When HfReS3Se (P3m1) is calculated with PBE+D3(BJ), the cell volume per atom is 19.9 Å³ per atom.
We ran DFT (LDA) on HgCd2F6 (C2/c) and found that its cell volume per atom is 12.8 Å³ per atom.
When AlLaCaO4 (I4mm) is calculated with DFT (LDA), the cell volume per atom is 11.6 Å³ per atom.
We ran GFN1-xTB (tight binding) on ordered Ga0.2Al0.8P (Cm) and found that its cell volume per atom is 21.6 Å³ per atom.
When GeCoSi (F-43m) is calculated with MS2, the cell volume per atom is 13.4 Å³ per atom.
Measurements on OsP2 (Pnnm) find a volume of 14.64 Å³/atom (diffraction). When marcasite-type OsP2 is calculated with DFT-PBEsol, the cell volume per atom is 14.6 Å³ per atom.
We ran CHGNet 0.3.0+D3(BJ) (machine-learned potential) on Ga4P3Bi (Amm2) and found that its cell volume per atom is 22.1 Å³ per atom.
When CoNiSi4 (P4/mmm) is calculated with DFT-PBEsol, the cell volume per atom is 12.6 Å³ per atom.